Formula  Space group  Case  experiment  Method  Remark  Result
hexagonal NiCo6Pt  P-6m2, hexagonal  -  -  r2SCAN+rVV10  -  volume 11.3 Å³/atom
rhombohedral MnTe2  R-3m, rhombohedral  -  MnTe2 (Pa-3): volume 27.89 Å³/atom (diffraction)  rev-vdW-DF2  -  volume 25.3 Å³/atom
NpNi2  R-3m  -  -  DFT (r2SCAN)  -  formation energy -0.29 eV/atom
PbNbS3  Pm-3m  -  -  DFT (r2SCAN)  -  mean density of states in a window of roughly ±0.2 eV centred on E_F 0.367 states/eV per atom
tetragonal CaPdPtGe2  I-4m2, tetragonal  -  -  DFT (PBEsol)  -  volume 18.4 Å³/atom
rhombohedral Mn3Si2  R-3m, rhombohedral  -  -  AM05  -  mean density of states in a window of roughly ±0.2 eV centred on E_F 1.011 states/eV per atom; spin polarisation in the vicinity of the Fermi level 51.18 %; highest spin moment of any atom 0.908 μB
WCo3Si4  R3  -  -  HISS  -  mean density of states in a window of roughly ±0.2 eV centred on E_F 0.221 states/eV per atom
orthorhombic BaIrIn2  Cmcm, orthorhombic  -0.5% biaxial strain parallel to (001)  -  DFT (PBEsol)  -  mean density of states in a window of roughly ±0.2 eV centred on E_F 0.470 states/eV per atom; strain-induced change in total energy 0.282 meV/atom; mean biaxial stress (tension positive) -0.247 GPa
C7H5BrS2  P21  -  -  rVV10  -  reciprocal of the direction-averaged inverse hole effective mass 2.411 m_e
tetragonal Zr4N2O5  I4cm, tetragonal  -  -  DFT (PBEsol)  -  reciprocal of the direction-averaged inverse hole effective mass 1.663 m_e
Pb2Mg2SSe3  P4mm  -  -  PET-OMAD-S (machine-learned potential)  -  wavenumber of the lowest-lying optical phonon at the Brillouin zone centre (negative if imaginary) 28.21 cm^-1
orthorhombic La4TiZrO10  Amm2, orthorhombic  -  -  rSCAN  doubtful  m_e* 3.88 m_e
orthorhombic Ba2BiTaO6  Pmm2, orthorhombic  -  -  DFT (r2SCAN)  -  volume 17.7 Å³/atom
rhombohedral MgZnSSe  R3m, rhombohedral  +2% biaxial strain parallel to (10-10)  -  DFT (PBEsol)  -  perpendicular strain ε_⊥ along the (10-10) normal -1.840 %
hexagonal FeSn8  P-62m, hexagonal  -  -  r2SCAN+rVV10  -  formation energy 0.20 eV/atom
orthorhombic Fe5Ge2  Ibam, orthorhombic  under biaxial strain of +2% in the (001) plane, other dimensions fixed  -  DFT (PBEsol)  -  average nearest-neighbor distance ⟨d_NN⟩ 2.465 Å; shortest bond length from Fe to its first coordination sphere 2.463 Å; longest Fe bond length in the first coordination shell 2.909 Å
Na2InScSe4  I-4  on the lattice of Na2InGaSe4  -  DFT (PBEsol)  -  average nearest-neighbor distance ⟨d_NN⟩ 2.608 Å; average distance from the Sc site to its 4 nearest neighbors 2.530 Å
orthorhombic Zr3Ga3Al2  Pmmm, orthorhombic  -  -  hybrid DFT (HSE06)  -  wavenumber of the lowest-lying optical phonon at the Brillouin zone centre (negative if imaginary) 96.12 cm^-1
monoclinic MoW5Ir4Ni2  Cm, monoclinic  -1.2% biaxial strain parallel to (001)  -  hybrid DFT (HSE06)  -  theoretical energy gap 0.00 eV
YAu4In  Cmmm  on the lattice of YZn4In  -  DFT (PBEsol)  -  mean density of states in a window of roughly ±0.2 eV centred on E_F 0.486 states/eV per atom
monoclinic PtAuS2  P2/m, monoclinic  -  -  MACE-MPA-0 (machine-learned potential)  -  wavenumber of the lowest-lying optical phonon at the Brillouin zone centre (negative if imaginary) 39.85 cm^-1
trigonal Ti4ZrS10  P-3m1, trigonal  -  -  rev-vdW-DF2  -  volume 19.4 Å³/atom
ScAlCl6  -  sheet, +0.75% biaxial strain in its plane  -  DFT (PBEsol)  -  E_vac − E_CBM 4.22 eV
rhombohedral Ca4AgAu2Bi  R-3m, rhombohedral  -  -  hybrid DFT (HSE06)  -  mean density of states in a window of roughly ±0.2 eV centred on E_F 0.338 states/eV per atom
δ2-MoN  -  +1.8% shear deformation between [11-20] and [1-100]  -  DFT (r2SCAN)  -  average nearest-neighbor distance ⟨d_NN⟩ 2.172 Å; shortest bond length from N to its first coordination sphere 2.172 Å; longest N bond length in the first coordination shell 2.176 Å
MgZrO3  R-3c  -  -  hybrid DFT (HSE06)  -  theoretical energy gap 5.79 eV
monoclinic Sc2TaC2  C2/c, monoclinic  -3% biaxial strain parallel to (001)  -  PET-MAD-S 1.6 (machine-learned potential)  -  volume 14.0 Å³/atom
orthorhombic CsK3S2  Fmmm, orthorhombic  -  -  hybrid DFT (HSE06)  -  volume 37.1 Å³/atom
trigonal SrCu2GeS4  P3221, trigonal  uniaxial [11-20] strain of +1.5%  unstrained SrCu2GeS4 (P32): volume 20.81 Å³/atom (diffraction)  SevenNet-l3i5 (machine-learned potential)  -  volume 21.3 Å³/atom
rhombohedral Ti2V3Mo  R-3m, rhombohedral  -  -  DFT (PBEsol)  -  bulk elastic modulus 174 GPa
orthorhombic LaInHgS3  Cmcm, orthorhombic  -  -  DFT (PBEsol)  -  formation energy -0.98 eV/atom
tetragonal InGa2AlAs4  I-4, tetragonal  -  -  DFT-LDA  -  formation energy -0.32 eV/atom